At the r²SCAN level, an isolated sheet of Re2S3Se (on the lattice of W2S3Se) (remark: doubtful: the cells may differ in a second way, such as a distortion that only some of them made, so their differences needn't come from the stated change) shows a density of states within about 0.2 eV of the Fermi energy of 0.392 states/eV per atom.

At the MACE-MPA-0+D3(BJ) (machine-learned potential) level, orthorhombic La3ReO8 [#63] (+1% uniaxial strain along [100]) shows an E_strained − E_unstrained of 0.416 meV per atom and a σ (uniaxial, tension positive) of 0.931 GPa.

According to GFN1-xTB (tight binding), w-boron nitride [#186] (-1.2% uniaxial strain along [1-100]) has a calculated smallest direct gap of 9.607 eV. As measured, BN (hexagonal (layered), P63/mmc) has a smallest direct gap of 6.42 eV (film, 300 K, photocurrent excitation spectroscopy).

At the GGA-PBEsol level, rhombohedral Al4P3As [#160] shows a formation enthalpy of -0.53 eV/atom.

At the LDA level, orthorhombic Pb3Ga5 [#21] (on the lattice of Pb3Sn5) (remark: doubtful: a control may not isolate what it is meant to, or may not be quite as described) shows a density of states within about 0.2 eV of the Fermi energy of 0.543 states/eV per atom.

At the GFN1-xTB (tight binding) level, trigonal InGaP2 [#156] (+3% biaxial strain in the (0001) plane) shows a volume of 25.2 Å^3/atom.

According to PET-MAD-S 1.6 (machine-learned potential), trigonal TaNbMoP3 [#156] has a wavenumber of the lowest-lying optical phonon at the Brillouin zone centre (negative if imaginary) of 126.8 cm^-1.

At the PET-MAD-S 1.6 (machine-learned potential) level, tetragonal TiWAl6 [#123] shows a formation enthalpy of -0.33 eV/atom.